## MgZnO₂ in P3m1, trigonal
hybrid DFT (HSE06) results
theoretical band-gap energy: 3.54 eV
experimental value: MgZnO2 (alloy, P63mc): band gap 4.5 eV (film)

## La₂Ni₄AlSi₃ in P4mm, tetragonal
DFT (r2SCAN) results
magnetization M: 0.00 μB/atom

## Fe7Ni5 in Cmmm, (201) surface
DFT (r2SCAN) results
E_vac − EF: 4.93 eV

## ScTcGa in Imma, orthorhombic
DFT (r2SCAN) results
B0: 149 GPa

## HfNb₅C₆ in C2/m, monoclinic
DFT (r2SCAN) results
B0: 301 GPa

## orthorhombic GdMnO₃
r2SCAN+U results
shear modulus G: 75 GPa
modulus of elasticity: 196 GPa

## LuAs₃O₉ in Cc, monoclinic
r2SCAN+rVV10 results
B0: 34 GPa

## Fe5GeB2 in I4/mcm, u: 7.6, double counting: fixed, bands: pbesol, kelvin: 600
PBEsol+DMFT at 600 K with U = 7.6 eV and a fixed double counting results
spectral weight on magnetic ions normalised to the total at the poorer edge of the DMFT energy gap, assigned 0 if there is no gap or a broad band sets it: 0.00 %

## TaWO5 in P-1
DFT (r2SCAN) results
ΔHf: -2.62 eV/atom

## Co2MnSn in F-43m
DFT (r2SCAN) results
B0: 130 GPa

## Co3(BO3)(PO4) in Cm
PBEsol+DMFT at 600 K, paramagnetic results
largest DMFT instantaneous on-site magnetic moment (z component): 2.92 Bohr magnetons
maximum single-axis long-lived local moment of the paramagnetic phase from DMFT: 2.90 Bohr magnetons
theoretical energy gap of the paramagnetic state from dynamical mean-field theory: 4.54 eV

## SmFe₂Al in Pmma, orthorhombic, (0 0 1)-oriented surface
DFT (r2SCAN) results
specific surface energy: 0.99 J/m²

## cubic LiZnSb
r2SCANh results
ΔHf: -0.48 eV/atom

## Ca2Ga7Ge in P4mm
DFT (r2SCAN) results
ΔHf: -0.38 eV/atom

## Co₂N in Pnnm, orthorhombic
DFT (r2SCAN) results
remark: the crystal is unstable
energy released in the reaction with solid sulfur: 1.31 eV per S atom

## half-Heusler TiRhSb in F-43m, (210) surface
DFT (r2SCAN) results
specific surface energy: 1.85 J/m²

## NaCa6La in Fm-3m, no spin
DFT (r2SCAN) results
volume: 42.0 Å3/atom

## β-NaFeO2-type MgSnN₂, (2 1 0)-oriented surface
DFT (r2SCAN) results
specific surface energy: 1.87 J/m²

## Sr₃NiNb₂O₉ in P3̄m1, trigonal
DFT (r2SCAN) results
volume: 12.7 Å3/atom

## cubic K₃AlF₆
DFT (r2SCAN) results
ΔHf: -3.42 eV/atom
experimental value: K3AlF6 (I41/a): formation enthalpy -3358.1 kJ/mol, or -3.4804 eV/atom

## Ti4TaB6 in Amm2
DFT (r2SCAN) results
theoretical density: 6.52 g/cm³
energy relative to the most stable decomposition products: 0 meV per atom
cohesive energy Ec: 6.77 eV/atom
density of states at the Fermi level: 0.33 per eV per atom

## Ba₂HgTeO₆ in C2/m, monoclinic
G0W0 with spin-orbit coupling results
theoretical band-gap energy: 2.43 eV

## mullite-type Bi₂Fe₄O₉
the RPA on the spins' coupling (on r2SCAN+U's orbitals) results
FM stabilisation energy in the random-phase approximation (RPA): -191 meV per magnetic atom

## Li₂B₁₂H₁₂ in Fm3̄, cubic
hybrid DFT (HSE06) results
theoretical minimum direct band gap: 6.76 eV

## InNbS2 in P-6m2
DFT (r2SCAN) results
volume: 20.9 Å3/atom

## Ti₅Tc₄Cu in P4/mmm, tetragonal
PBEsol+DMFT at 600 K with a fixed double counting, paramagnetic results
DMFT gap in the paramagnetic phase: 0.0 eV
DMFT mass enhancement: 1.12
DMFT-calculated electronic heat capacity coefficient per f.u.: 21.4 mJ/(mol K²)
largest DMFT instantaneous on-site magnetic moment (z component): 1.67 Bohr magnetons
maximum single-axis long-lived local moment of the paramagnetic phase from DMFT: 0.11 Bohr magnetons

## Gd₄CoCd in F4̄3m, cubic
DFT (r2SCAN) results
volume: 26.3 Å3/atom

## BaCoSi₂ in Cmcm, orthorhombic
DFT (r2SCAN) results
theoretical density: 5.01 g/cm³
energy relative to the most stable decomposition products: 295 meV per atom
cohesive energy Ec: 4.24 eV/atom
density of states at the Fermi level: 0.45 per eV per atom

## Ag₂PO₃F in C2/c, monoclinic
DFT (r2SCAN) results
theoretical density: 5.54 g/cm³
energy relative to the most stable decomposition products: 4 meV per atom
cohesive energy Ec: 4.23 eV/atom

## Sc₃Ni₂Zn₃ in P6̄2m, hexagonal, (112̄1)-oriented surface, no spin
DFT (r2SCAN) results
specific surface energy: 1.36 J/m²

## Fe2Zn3 in I4/mmm
DFT (r2SCAN) results
ΔHf: -0.01 eV/atom

## AgGaSnSe₄ in I4̄, tetragonal
DFT (r2SCAN) results
theoretical density: 5.28 g/cm³
energy relative to the most stable decomposition products: 2 meV per atom
cohesive energy Ec: 3.22 eV/atom
experimental value: AgGaSnSe4 (tetragonal): density 5.419 g/cm³ (calculated from X-ray cell)